When MnNiO4Pd2 in C2/m, no. 12 is calculated with PBE, the density is 7.216 g/cm³, the mean distance to the nearest neighbour is 1.961 Å, the lattice constant a is 12.25 Å, the lattice constant b is 2.910 Å, the lattice constant c is 5.096 Å and the β of the conventional cell is 98.40 °.
When Gd2IrZn3 in P63/mmc, no. 194 is calculated with PBE+U, the volume is 19.0 Å³ per atom.
When HfN2W in Imm2, no. 44 is calculated with PET-OMat-S (machine-learned potential), the bulk modulus is 301 GPa.
We ran PBEsol on Pb2HfTiO6 in Pmm2 and found that its lowest optical phonon at the zone centre (negative if imaginary) is -35.85 cm⁻¹.
When a 2D form of CuI6Zn2 is calculated with PBE+rVV10L (remark: doubtful), the density of states at the Fermi level is 0.349 states/eV per atom, the spin polarisation near the Fermi level is -7.41 % and the largest spin moment on one atom is 0.172 μB.
When β-GaNi is calculated with PBE, the volume is 12.4 Å³ per atom. When it is measured, the volume is 12.02 Å³/atom (diffraction).
When FSbSe2Sr in P4/nmm, no. 129 (-1.2% biaxial strain in the (001) plane) is calculated with PBE+D3(BJ), the volume is 23.4 Å³ per atom.
We ran PW91 on PbSn in P4/mmm, no. 123 and found that its density of states within about 0.2 eV of the Fermi level is 0.608 states/eV per atom and its mean Fermi velocity is 11.81 10⁵ m/s.